{"formula": "AlGa2InO6", "sg": "C2/c", "case": "(001) surface, slab thickness = 10.4 Å", "xc": "DFT (PBEsol)", "calculated direct band gap [eV]": 1.626}
{"formula": "ordered PtSe1.6Te0.4", "sg": "P3m1", "case": "neutral vacant Pt site (VPt) (site 1 of 5), simulation box of 45 atoms", "xc": "vdW-DF3-opt1", "N(E) within ~0.4 eV of EF [states/eV per atom]": 0.353}
{"formula": "AlNiTa4", "sg": "P4/mcc", "case": "Ga substitutional on Al (GaAl), on 1 of 4 sublattice sites", "xc": "r²SCAN+SOC", "remark": "doubtful: it includes the strain energy of another functional's geometry", "ΔE_sub [eV]": -0.4}
{"formula": "NbP2", "sg": "C2/m", "xc": "optB86b-vdW", "calculated VBM–CBM gap [eV]": 0.0}
{"formula": "ordered Zr0.8Ti0.2N", "sg": "I4/m", "case": "(110) surface, slab thickness = 10.0 Å", "xc": "hybrid DFT (HSE06)", "N(E) within ~0.2 eV of EF [states/eV per atom]": 0.299}
{"formula": "Ni8Ca", "sg": "I4/mmm", "case": "neutral H interstitial (H_i), 27-atom host supercell, chemical potentials taken from the elemental phases", "xc": "DFT (PBEsol)", "ΔEf [eV]": -0.4}
{"formula": "PdNb", "case": "thin film exposing the (101) face, approximately 9 Å thick, {111} in cubic notation, with tantalum replacing the outermost niobium", "xc": "DFT (LDA)", "work function φ [eV]": 5.3}
{"formula": "Zr5RuCo4", "sg": "P4/mmm", "case": "(110) surface, 4.5 Å film", "xc": "r²SCAN+rVV10", "work function φ [eV]": 3.9}
{"formula": "WO3", "sg": "Cc", "experiment": "WO3 (monoclinic, P21/c): formation enthalpy = -842.7 kJ/mol (298 K)", "xc": "DFT (r2SCAN)", "formation enthalpy [eV atom⁻¹]": -2.3}
{"formula": "ordered CdS0.25Te0.75", "sg": "R3m", "case": "neutral vacant Te site (VTe) (site 1 of 3), simulation box of 32 atoms", "xc": "DFT (r2SCAN)", "mean outward relaxation of the nearest neighbours around the defect [Å]": -0.359, "maximum displacement of a host atom from its unrelaxed position [Å]": 1.049}
{"formula": "Al3Fe2Mn", "case": "thin film exposing the (101) face, approximately 8 Å thick, {310} in cubic notation, with cadmium replacing the outermost aluminum", "xc": "AM05", "magnetization M [μ_B/atom]": 0.9}
{"formula": "NbNa3Se4", "sg": "I-43m", "case": "neutral vacant Se site (VSe), simulation box of 32 atoms", "xc": "PBEsol+DMFT", "long-time d-shell moment in the paramagnet (maximum over sites) [μ_B]": 1.387, "maximum instantaneous local moment of a d shell [μ_B]": 2.001}
{"formula": "PbCa3Ge2O8", "sg": "C2", "xc": "DFT (PBEsol)", "static dielectric constant ε0": 15}
{"formula": "AgCl", "sg": "R3m", "case": "neutral vacant Cl site (VCl) (site 1 of 3), simulation box of 24 atoms", "experiment": "undoped AgCl (Fm-3m): band gap = 3.2 eV (indirect)", "xc": "DFT (r2SCAN)", "calculated largest spacing between adjacent energy levels near the Fermi level [eV]": 2.046, "calculated HOMO-LUMO gap [eV]": 0.000}
{"formula": "ZrMnPt2", "sg": "I-4m2", "case": "(100) surface, 5.9 Å film", "xc": "vdW-DF-C09", "magnetization M [μ_B/atom]": 0.9}
{"formula": "Pt3In", "sg": "C2/m", "case": "neutral N interstitial, 32-atom cell", "xc": "r²SCAN+SOC", "N(E) within ~0.4 eV of EF [states/eV per atom]": 0.536}
{"formula": "Zr4CuC2N", "sg": "R-3m", "case": "neutral Zr vacancy (3-fold site), 32-atom cell", "xc": "DFT (PBEsol)", "N(E) within ~0.4 eV of EF [states/eV per atom]": 0.486}
{"formula": "Al2InPd8", "sg": "C2/m", "case": "(100) surface, slab thickness = 6.4 Å", "xc": "r²SCAN+D3(BJ)", "N(E) within ~0.2 eV of EF [states/eV per atom]": 0.448}
{"formula": "InMgPd6", "sg": "Cmmm", "xc": "hybrid DFT (HSE06)", "remark": "doubtful: it includes the strain energy of another functional's geometry", "enthalpy of mixing ΔH_mix from the I4/mmm end members Pd3In and Pd3Mg [meV/atom]": 3.625}
{"formula": "trirutile-type Ta2MgO6", "case": "P substitutional on O (PO) (site 2 of 2), on 1 of 24 sublattice sites", "experiment": "Ta2MgO6 (P42/mnm): optical gap = 4.28 eV (at an unstated temperature, from the absorption edge in transmission, on a single crystal)", "xc": "hybrid DFT (HSE06)", "calculated largest spacing between adjacent energy levels near the Fermi level [eV]": 1.936, "calculated HOMO-LUMO gap [eV]": 1.936, "total magnetization of the cell [μ_B]": 1, "max. atomic spin moment ms [μ_B]": 0.469}
{"formula": "ordered Ba0.5Ca0.5Au", "sg": "Fm-3m", "case": "(110) surface, slab thickness = 10.7 Å", "xc": "HSEsol", "work function φ [eV]": 2.3}
{"formula": "L12 Co3V", "xc": "DFT (PBEsol)", "N(E) within ~0.4 eV of EF [states/eV per atom]": 0.995}
{"formula": "Al5Au5Sr2", "sg": "Pmmm", "case": "Ag substitutional on Au (AgAu) (next to 6 Al), on 1 of 10 sublattice sites", "xc": "MACE-MPA-0 (machine-learned potential)", "ΔE_sub [eV]": 0.7}
{"formula": "ordered Ga0.25Al0.75P", "sg": "Pmm2", "case": "Hg substitutional on Al (HgAl) (site 1 of 2), on 1 of 12 sublattice sites", "xc": "hybrid DFT (HSE06)", "calculated largest spacing between adjacent energy levels near the Fermi level [eV]": 2.070, "calculated HOMO-LUMO gap [eV]": 0.000}